In<sub>3</sub>GaSe<sub>3</sub>S, two-dimensional crystal by PBE (remark: doubtful) → VBM depth below vacuum 5.88 eV
Si<sub>2</sub>CGe in Pmn2<sub>1</sub> by PBEsol → D(E) averaged from about 0.4 eV below to about 0.4 eV above E<sub>F</sub> 0.176 states/eV per atom
W<sub>2</sub>MoCrC<sub>4</sub> in Pmm2 by SevenNet-0 (machine-learned potential) → ΔH<sub>f</sub> -0.01 eV per atom
Mg<sub>2</sub>SnSiO<sub>6</sub> in R3 by RPBE → m<sub>e</sub>* 0.38 m0
orthorhombic BaCl<sub>2</sub> (0 0 1), 18.7 Å thick film by r²SCAN → electron affinity (EA) 1.20 eV
CsCl-type TiZn, neutral Zn<sub>Ti</sub> defect, 32-site supercell, μ_Zn at the Zn-rich limit by AM05 (remark: doubtful: it includes the strain energy of another functional's geometry) → formation energy E<sub>f</sub> 0.25 eV
ZrTi<sub>2</sub>SnTe<sub>8</sub> in P2/m, neutral Te<sub>Ti</sub> defect, supercell size: 24 atoms by r2SCAN+rVV10 → D(E) averaged from about 0.4 eV below to about 0.4 eV above E<sub>F</sub> 0.436 states/eV per atom
LiSc2Pt in Fm-3m by r²SCAN → D(E) averaged from about 0.2 eV below to about 0.2 eV above E<sub>F</sub> 0.719 states/eV per atom, avg. Fermi velocity v<sub>F</sub> 2.302 10⁵ m/s
ZnSnCTe in R3m by LDA → D(E) averaged from about 0.2 eV below to about 0.2 eV above E<sub>F</sub> 0.305 states/eV per atom, avg. Fermi velocity v<sub>F</sub> 5.076 10⁵ m/s
TiGeO<sub>4</sub> (0 1 0) in Cmmm, 9.6 Å thick film by MACE-MPA-0+D3(BJ) (machine-learned potential) → surface formation energy 1.32 J m⁻²
Co<sub>3</sub>Ir (0001) in P6<sub>3</sub>/mmc, 6.2 Å thick film by PBE → work function φ 5.09 eV
BiSb3S2Te4 in Cm, (010) surface, 8.3 Å film by HSE03 → calculated VBM–CBM gap 1.28 eV
Pd<sub>2</sub>InSb (1 0 0) in Pmn2<sub>1</sub>, 5.9 Å thick film by PBE → D(E) averaged from about 0.2 eV below to about 0.2 eV above E<sub>F</sub> 0.556 states/eV per atom
cristobalite SiO<sub>2</sub> (0 0 1) in P4<sub>1</sub>2<sub>1</sub>2, 6.9 Å thick film by LDA → average nearest-neighbor distance 1.584 angstrom, extent of the slab's atomic coordinates along the surface normal 5.650 angstrom, shortest interatomic contact 1.522 angstrom
Au<sub>2</sub>InSnBi<sub>2</sub> (11-20) in R3m, 7.1 Å thick film by PBEsol → work function φ 4.28 eV
HfSnS<sub>2</sub>Se<sub>2</sub> in P2/m, neutral Sn<sub>i</sub> defect, supercell size: 24 atoms by PBE+D3(BJ) → greatest distance moved by any host atom 0.447 angstrom
NiSi, (001) film, about 11 Å thick by PBEsol → work function φ 4.54 eV
delta′-NbN (10-10) in P6<sub>3</sub>/mmc, 7.7 Å thick film by PBE → work function φ 3.46 eV; vs lab value: NbN (phase not stated): work function 3.92 eV
Ga<sub>2</sub>BAl<sub>3</sub>N<sub>6</sub> in P31m by PBEsol → ρ<sub>calc</sub> 4.425 g/cm3, average nearest-neighbor distance 1.771 angstrom, unit-cell parameter a 5.279 angstrom, unit-cell edge length c 4.901 angstrom, average nearest-neighbor distance around Ga (CN = 4) 1.971 angstrom, average nearest-neighbor distance around B (CN = 4) 1.612 angstrom
LaY3O6 in P3m1, (11-20) surface, 7.4 Å film by r²SCAN → VBM depth below vacuum 4.40 eV
Sc2InN3 in Immm by r²SCAN → cell volume per atom 11.8 Å^3/atom
AgCuAl in P3m1 by MACE-MPA-0 (machine-learned potential) → ΔH<sub>f</sub> -0.03 eV per atom
scheelite-type CaWO<sub>4</sub>, neutral V<sub>Ca</sub> defect, 24-atom cell, μ<sub>i</sub> = μ<sub>i</sub>(pure element) by PBE → formation energy E<sub>f</sub> 10.69 eV
Ge4SSe3, neutral Se vacancy (site 2 of 3) in a sheet, 32-atom cell by HSE06 (remark: doubtful: the k-points may have missed a band edge, or a crossing of bands) → VBM depth below vacuum 4.65 eV
Si<sub>7</sub>C in P-43m, neutral V<sub>Si</sub> defect (next to 1 C), supercell size: 32 atoms by PBE → greatest distance moved by any host atom 0.413 angstrom
Au<sub>4</sub>Al (10-11) in R-3m, 5.1 Å thick film by PBEsol → work function φ 4.86 eV
FeB-type LaSi (0 1 0), 8.0 Å thick film by PBE → average nearest-neighbor distance 2.765 angstrom, extent of the slab's atomic coordinates along the surface normal 6.189 angstrom, shortest interatomic contact 2.387 angstrom
Li<sub>2</sub>CaSiO<sub>4</sub> in I-42m by PET-MAD-S 1.6+D3(BJ) (machine-learned potential) → cell volume per atom 10.0 Å^3/atom; vs lab value: volume 10.33 Å³/atom (diffraction)
t-HfO<sub>2</sub> (1 0 0), 7.1 Å thick film by rSCAN (remark: doubtful: it includes the strain energy of another functional's geometry) → surface formation energy 1.27 J m⁻²
rock-salt KCl in Fm-3m, neutral Cl vacancy, 32-atom cell by PBE (remark: doubtful) → net spin magnetic moment per cell 1.001 μ_B
Si<sub>2</sub>ZrTiO<sub>8</sub> in Pmm2 by HSE06 → calculated VBM–CBM gap 5.11 eV
InSe in R3m, two-dimensional crystal, thickness of 3 layers by revPBE+D3(BJ) → electron affinity (EA) 4.51 eV; vs lab value: InSe (layered, R3m): electron affinity 4.45 eV (few layers)